HSE06 predicts that Nb2VGa3F18 (No. 2) has a calculated VBM–CBM gap of 1.33 eV.
HSE06 predicts that WCrB2(1 1 0) (No. 109) (5.3 Å film) has an electronic density of states near the Fermi level (within about 0.4 eV) of 0.356 states/eV per atom.
HSE12 predicts that AlB3N4(11-20) (No. 160) (5.4 Å film) has a calculated minimum direct energy gap of 4.856 eV.
r²SCAN gives LaZr2Sn(0 0 1) (No. 63) (4.4 Å film) an E_vac − E_VBM of 3.28 eV.
r²SCAN gives RhPtPd2Ga2(1 1 0) (No. 26) (10.8 Å film) a calculated VBM–CBM gap of 0.00 eV.
rev-vdW-DF2 predicts that a (100) film of SrScSn (about 7 Å thick (on the ordered crystal's own axes), with Zr for the outermost Sc) has a work function Φ of 3.56 eV.
r²SCAN+D3(BJ) predicts that neutral Ge(i) in BaGeAs2O8 (No. 12) (36-atom cell, from the pure elements) (remark: doubtful: it includes the strain energy of another functional's geometry) has a defect formation enthalpy ΔHf of 1.34 eV.
BLYP+D3 gives neutral V(Te) (next to 2 Cd and 2 Zn) in Cd3ZnSe2Te2 (No. 25) (32-atom cell, from the pure elements) (remark: doubtful: it includes the strain energy of another functional's geometry) a defect formation enthalpy ΔHf of 2.71 eV.
OFR2 gives Pb(Cu) in CaScCuSe3 (No. 63) (1 in 6) a calculated widest band gap in the vicinity of the Fermi level of 0.931 eV and a calculated energy gap between occupied and unoccupied states of 0.000 eV.
Stillinger-Weber (force field) predicts that Cd5STe4 (Cm) has an atomic volume of 32.0 Å3/atom.
HSE06+D3 predicts that a sheet of Ga4Se3S (No. 26) (1 layer) has a calculated VBM–CBM gap of 2.96 eV.
HSE06 predicts that Cu(Au) in LaAuSi (No. 194) (12.5% Cu) has an electronic density of states near the Fermi level (within about 0.4 eV) of 0.378 states/eV per atom.
r²SCAN predicts that neutral V(Ga) (site 2 of 3) in In2Ga3P4As (No. 8) (30-atom cell, from the pure elements) (remark: doubtful) has a defect formation enthalpy ΔHf of 4.64 eV.
vdW-DF-C09 gives the (100) surface of WPtNi2 (I-4m2) (3.6 Å film) a work function Φ of 4.85 eV.
HSE06 gives the (0001) surface of RhCo3 (P63/mmc) (8.1 Å film) (remark: doubtful: the cells may be in different spin or electronic states, so their differences needn't come from the stated change) a work function Φ of 4.44 eV.
LDA gives MgZn2(0 0 1) (No. 15) (4.8 Å film) an electronic density of states near the Fermi level (within about 0.2 eV) of 0.438 states/eV per atom.
PBEsol predicts that Zr3C2O (No. 12) (remark: without LO-TO splitting) has a highest Γ-point phonon frequency of 621 cm⁻¹.
HSE06 gives Cl(Br) in NaBrF2 (No. 194) (1 in 8) (remark: doubtful: it includes the strain energy of another functional's geometry) a substitution energy of 0.44 eV.
PBEsol+D3(BJ) gives HgBi2 (No. 164) (remark: doubtful) a ⟨vF⟩ of 6.537 10⁵ m/s.
SevenNet-l3i5 (machine-learned potential) predicts that the (101) surface of WNi4 (I4/m) (9.0 Å film) has a surface energy γ of 2.75 J m⁻².
MACE-MPA-0 (machine-learned potential) gives Fe2IrRh3Pt3 (No. 8) (remark: not the ground state) an atomic volume of 14.3 Å3/atom.
LDA gives neutral V(Te) (site 2 of 7) in HfZr3SeTe7 (No. 6) (24-atom cell, from the pure elements) (remark: doubtful: it includes the strain energy of another functional's geometry) a defect formation enthalpy ΔHf of 3.14 eV.
PBEsol+SOC predicts that Co2Ag(10-10) (No. 164) (6.8 Å film) has a work function Φ of 4.81 eV.
HSE06 predicts that Co(Ir) in Y2IrNi3 (No. 166) (1 in 4) (remark: doubtful: it includes the strain energy of another functional's geometry) has a substitution energy of 1.16 eV.
DD-RSH-CAM predicts that Ni(Ag) in Ag2CO3 (No. 11) (1 in 12) (remark: doubtful) has a calculated widest band gap in the vicinity of the Fermi level of 1.606 eV. In experiments on Ag2CO3 (P21/m), the optical gap is 2.36 eV (from a Tauc plot for an indirect gap, at an unstated temperature, by diffuse reflectance, on a powder).
PBEsol gives Ni2PtF8(0 0 1) (No. 12) (4.2 Å film) (remark: not the ground state) a surface energy γ of 0.14 J m⁻².
LDA gives PtNiZn3(0 1 0) (No. 15) (13.6 Å film) (remark: doubtful: it includes the strain energy of another functional's geometry) a surface energy γ of 1.70 J m⁻².
r²SCAN predicts that TlFeBr3(0 1 0) (No. 62) (5.7 Å film) has a conduction band minimum below the vacuum level of 4.53 eV.
r²SCAN+SOC predicts that Mg2LaPd2(1 0 0) (No. 139) (10.3 Å film) has a work function Φ of 3.47 eV.
HSE06 predicts that Ca4N2BrI(11-20) (No. 166) (7.4 Å film) has a calculated VBM–CBM gap of 2.03 eV.
r²SCAN gives the (11-20) surface of Ca3N2 (P-3m1) (5.8 Å film) a conduction band minimum below the vacuum level of 2.16 eV.
PET-OMAD-S (machine-learned potential) gives CaRuBN (No. 129) an atomic volume of 12.7 Å3/atom.